MnFeAs (P4/nmm): calculated and measured properties

Volume
- calculated, PET-OMat-S (machine-learned potential): 13.64 Å³/atom
- calculated, SevenNet-l3i5 (machine-learned potential): 13.23 Å³/atom
- calculated, GGA-PBE: 13.49 Å³/atom
- calculated, GGA-PBEsol: 12.86 Å³/atom
- experiment: 14.00 Å³/atom (diffraction)

Lattice constant c
- calculated, GGA-PBEsol: 5.769 Å
- calculated, GGA-PBE: 5.833 Å
- experiment: 5.995 Å (diffraction)

Lattice constant a
- calculated, GGA-PBE: 3.726 Å
- calculated, GGA-PBEsol: 3.657 Å
- experiment: 3.735 Å (Cu2Sb type)
- experiment: 3.743 Å (diffraction)